| compound | space group | case | functional | remark | result | experiment |
|---|---|---|---|---|---|---|
| Cs$_2$Mg$_3$N$_2$S | P6/mmm | - | LDA | - | calculated minimum vertical band gap 0.282 eV | - |
| Ca$_2$BiTaO$_6$ | I4/m | - | MACE-MPA-0 (machine-learned potential) | - | V/N 14.6 Å³/atom | - |
| InGaN2 | P-4m2 | +1% uniaxial strain along [100] | GGA-PBE | - | V/N 13.9 Å³/atom | - |
| pilsenite (Bi$_4$Te$_3$) | R-3m | biaxial ε$_∥$ = +1.5%, (0001) plane | GGA-PBE | - | lattice parameter along the a axis 4.577 angstrom; lattice constant c 42.14 angstrom; ρ$_{calc}$ 7.942 g cm⁻³; nearest-neighbor distance averaged over all atoms 3.145 angstrom; shortest Te nearest-neighbour distance 3.125 angstrom; longest Te bond length in the first coordination shell 3.304 angstrom | unstrained Bi4Te3 (pilsenite, R-3m): a = 4.451, c = 41.888 Å, density = 8.45 g/cm³ |
| TeMoO$_6$ | P4/mmm | under an applied pressure of 5 GPa | MACE-MPA-0 (machine-learned potential) | - | V/N 13.7 Å³/atom | - |
| Al$_2$B$_3$N$_3$P$_2$ | Cm | under an applied pressure of 10 GPa | LAK | - | hole effective mass (harmonic mean over directions) 0.444 m₀ | - |
| InGa$_3$Se$_3$S | P3m1 | under uniaxial strain of +4.5% in the [1-100] direction, other dimensions fixed | PBE+D3(BJ) | without LO-TO splitting | highest-frequency Γ mode without LO–TO splitting 291 cm⁻¹ | - |
| lithium gallium sulfide (LiGaS$_2$) | Cm | - | HSE06@PBE | - | calculated bandgap energy 1.68 eV | LiGaS2 (Pna21): band gap = 4.15 eV |
| gallium(III) phosphide (GaP) | - | fixed GaAs cell | GGA-PBEsol | - | bulk modulus B 47 GPa | unstrained GaP (F-43m): bulk modulus = 88.7 GPa |
| ScIn2BN4 | Pm | - | PET-MAD-S 1.6 (machine-learned potential) | - | enthalpy of formation -0.48 eV per atom | - |
| magnesium dibromide (MgBr$_2$) | R-3m | - | PBE+D3(BJ) | - | ρ$_{calc}$ 3.863 g cm⁻³; nearest-neighbor distance averaged over all atoms 2.670 angstrom; lattice parameter along the a axis 3.814 angstrom; lattice constant c 18.85 angstrom; mean distance between the bromine site and the 3 closest atoms 2.670 angstrom | MgBr2 (P-3m1): density = 3.72 g/cm³ (given as specific gravity) |
| ZrVC2 | C2/m | -1.6% uniaxial strain along [100] | PET-OMat-S (machine-learned potential) | - | V/N 10.9 Å³/atom | - |
| CdCu$_3$SnSiO$_8$ | R3m | biaxial ε$_∥$ = -1%, (0001) plane | GGA-PBEsol | - | V/N 11.1 Å³/atom | - |
| Ga$_3$As$_2$Sb | C222 | - | optB88-vdW | doubtful: it includes the strain energy of another functional's geometry | total-energy difference E − E(ordered I-4m2) -0.761 meV/atom | - |
| L12 Fe3Ga | Pm-3m | - | GGA-PBE | - | N(E) within ~0.2 eV of E$_F$ 0.458 states/eV per atom; average band velocity magnitude at E$_F$ 2.797 10⁵ m/s; electron spin polarization in an energy window around E$_F$ -39.67 %; highest spin moment of any atom 2.377 μ_B | Fe3Ga (Fm-3m): ordered moment = 2.18 μB (for Fe, 298 K, site D) |
| In$_3$AlGa$_2$N$_6$ | P31m | +3% uniaxial strain parallel to [0001] | PBE0@PBE | - | calculated minimum vertical band gap 2.013 eV | - |